{"formula": "Zn3STe2", "sg": "P3m1, trigonal", "xc": "M06-SX", "calculated minimum direct band gap [eV]": 1.315}
{"formula": "CaF2", "sg": "Fm-3m, cubic", "case": "[111] axis strained uniaxially by -1%", "xc": "PBEsol", "calculated minimum direct band gap [eV]": 7.523, "experiment": "unstrained CaF2 (fluorite, Fm-3m): smallest direct gap = 11.7 eV (single crystal, Γ15-Γ1 interband transition, above exciton peak, reflection spectra)"}
{"formula": "C2N2S3", "sg": "Pnma", "xc": "rVV10", "remark": "doubtful: it relaxed to a cell whose proportions differ from the given one's by over 8%", "calculated minimum direct band gap [eV]": 2.295}
{"formula": "C18H12Br4", "sg": "P-1, triclinic", "xc": "HSE06+D3(BJ)", "remark": "doubtful: the cell isn't fully relaxed", "calculated minimum direct band gap [eV]": 2.072}
{"formula": "MgSb2O6", "sg": "P-31m", "xc": "evGW0@PBEsol", "calculated minimum direct band gap [eV]": 4.907, "experiment": "MgSb2O6 (P42/mnm): band gap = 4.05 eV (powder, UV-vis diffuse reflectance)"}
{"formula": "ordered TlLiSe0.5Te0.5", "sg": "P4mm, tetragonal", "xc": "HSE06", "calculated minimum direct band gap [eV]": 1.468}
{"formula": "C5H13Cl3N2Zn", "sg": "P21, monoclinic", "case": "at p = 2 GPa", "xc": "HSE06+D3", "calculated minimum direct band gap [eV]": 6.901}
{"formula": "C16H10ZnN4O2", "sg": "P-1, triclinic", "case": "[100] axis strained uniaxially by -1.2%", "xc": "r2SCAN+D3(BJ)", "calculated minimum direct band gap [eV]": 2.659}